Os3Se6Te2 (R-3, No. 148) | r²SCAN (remark: the magnetic order is undecided) | largest atomic moment: 0.14 μB | magnetisation: 0.00 T | size of the spin polarisation at Fermi level: 0.00 % | lead of parallel spins over the best other order: 0.0 meV per magnetic atom
Ca9K2Ni6P24Ru18 (C222, No. 21) | r²SCAN (remark: the magnetic order is undecided) | largest atomic moment: 0.44 μB | magnetisation: 0.00 T | size of the spin polarisation at Fermi level: 0.00 % | lead of parallel spins over the best other order: -2 meV per magnetic atom
LaOSr (C2/m, No. 12) | r2SCAN+rVV10 (remark: the magnetic order is undecided) | largest atomic moment: 0.09 μB | magnetisation: 0.00 T | size of the spin polarisation at Fermi level: 46 %
Ca10CoCr9O38(O2) (P1) | r2SCAN+U (remark: the magnetic order is undecided) | largest atomic moment: 2.59 μB | magnetisation: 0.00 T | lead of parallel spins over the best other order: -1 meV per magnetic atom
As2BFe2Mn2 (I4/m, No. 87) | r²SCAN | largest atomic moment: 2.95 μB | magnetisation: 1.36 T | size of the spin polarisation at Fermi level: 7 % | lead of parallel spins over the best other order: 86 meV per magnetic atom
CuO5V2 (P1, No. 1) | r²SCAN | largest atomic moment: 0.53 μB | magnetisation: 0.00 T | lead of parallel spins over the best other order: -1 meV per magnetic atom
CoNiGe (P63/mmc) | r²SCAN | largest atomic moment: 1.08 μB | magnetisation: 0.00 T | size of the spin polarisation at Fermi level: 0.00 % | lead of parallel spins over the best other order: -24 meV per magnetic atom
Ac2CuO4 (I4/mmm, No. 139) | r²SCAN | largest atomic moment: 0.47 μB | magnetisation: 0.00 T | lead of parallel spins over the best other order: -37 meV per magnetic atom
Co2FeGa4 (I4/mmm, No. 139) | r²SCAN | largest atomic moment: 1.96 μB | magnetisation: 0.03 T | size of the spin polarisation at Fermi level: 64 %
Cr2O3 (R-3c) | HSE06 | largest atomic moment: 2.42 μB | magnetisation: 0.00 T | lead of parallel spins over the best other order: -58 meV per magnetic atom; vs measured: ordered moment = 2.76 μB (corundum, for Cr)
Fe3Mg2Ni9P7 (P21/m, No. 11) | r²SCAN | largest atomic moment: 2.60 μB | magnetisation: 0.00 T | size of the spin polarisation at Fermi level: 0.00 % | lead of parallel spins over the best other order: -52 meV per magnetic atom
NbFe6Ge6 (Immm) | r²SCAN | largest atomic moment: 2.51 μB | magnetisation: 0.00 T | size of the spin polarisation at Fermi level: 0.00 % | lead of parallel spins over the best other order: -22 meV per magnetic atom; vs measured: NbFe6Ge6 (P6/mmm): ordered moment = 2.05 μB (for Fe, 2 K, powder neutron diffraction)
Co4Ni15OsPt20 (I4/m, No. 87) | PBEsol | largest atomic moment: 1.85 μB | magnetisation: 0.52 T | size of the spin polarisation at Fermi level: 55 % | lead of parallel spins over the best other order: 21 meV per magnetic atom
tetragonal Fe3B (I-4) | r²SCAN | largest atomic moment: 2.64 μB | magnetisation: 2.16 T | size of the spin polarisation at Fermi level: 33 % | lead of parallel spins over the best other order: 126 meV per magnetic atom; vs measured: saturation magnetisation = 1.61 T (tetragonal, 298 K)
V10Si3O16 (R-3m) | r²SCAN | largest atomic moment: 2.10 μB | magnetisation: 0.00 T | lead of parallel spins over the best other order: -401 meV per magnetic atom
Cs2Ba4Sc22Ge6N17 (I4/mmm) | r²SCAN (remark: the magnetic order is undecided) | largest atomic moment: 0.06 μB | magnetisation: 0.01 T | size of the spin polarisation at Fermi level: 40 %
Mn3O8Te2 (C2/c, No. 15) | r2SCAN+U+rVV10 (remark: the magnetic order is undecided) | largest atomic moment: 4.13 μB | magnetisation: 0.20 T | lead of parallel spins over the best other order: -19 meV per magnetic atom